DFT results

PBEsol gives D022 trinickel aluminide an average volume per atom of 11 Å³ per atom. When InP (F-43m) is measured, the volume is 25.03 Å³/atom (diffraction). GFN1-xTB (tight binding) gives rock-salt InP in Fm-3m an average volume per atom of 20 Å³ per atom.